fluorite-type CoSi$_{2}$, (110) slab, 11.4-Å-thick slab / GGA-PBE / theoretical band gap: 0.00 eV
zinc-blende GaN in F-43m, (110) surface, 8.0 Å film / PBE0@PBE / theoretical band gap: 3.46 eV [lab value: bulk GaN (zincblende, F-43m): band gap = 3.3 eV (0 K, direct)]
ordered AlTe$_{0.5}$S$_{0.5}$, free-standing 2D crystal / HSE06@PBE / theoretical band gap: 1.86 eV
hexagonal SnSSe in #186, free-standing 2D crystal, 2-layer-thick film / LDA (VWN) / theoretical band gap: 0.72 eV [lab value: SnSSe (alloy, P-3m1): band gap = 1.59 eV (nanostructure, diffuse reflectance)]
Cd2SSe in P3m1, (11-20) surface, 4.2 Å film / GGA-PBEsol / theoretical band gap: 2.27 eV
Mg2CdZn3O6 in Pmmm / mBJ / theoretical band gap: 2.78 eV
orthorhombic HfWO$_{5}$ in #26 / HSE06+D3(BJ) / theoretical band gap: 1.90 eV
CoAg, (11-20) film, about 8 Å thick / GGA-PBEsol / theoretical band gap: 0.00 eV
orthorhombic ordered Mg$_{0.75}$Zn$_{0.25}$Se in #65 / r²SCAN / theoretical band gap: 0.95 eV
tetragonal Ba$_{4}$TiFeTa$_{2}$O$_{12}$ in #139 / r²SCAN / theoretical band gap: 0.00 eV
tetragonal GeSe$_{2}$ in #122, (110) slab, 10.7-Å-thick slab / LDA / theoretical band gap: 1.34 eV [lab value: bulk GeSe2 (amorphous, glass): optical gap = 2.24 eV (approximate)]
polar orthorhombic ZrO$_{2}$, (100) slab, 8.0-Å-thick slab / HSE06@PBE / theoretical band gap: 5.59 eV [lab value: bulk ZrO2 (phase not stated): band gap = 5.6 eV (nominal reported gap)]
chalcopyrite BeSiAs$_{2}$ / GGA-PBEsol / theoretical band gap: 0.90 eV
Al5P4As in I-4 / HSE / theoretical band gap: 2.30 eV
orthorhombic Zn$_{2}$Al$_{3}$ in #71, (001) slab, 7.1-Å-thick slab / optB88-vdW / theoretical band gap: 0.00 eV
monoclinic ordered W$_{0.6}$Mo$_{0.4}$ in #12, (001) slab, 14.9-Å-thick slab / r²SCAN / theoretical band gap: 0.00 eV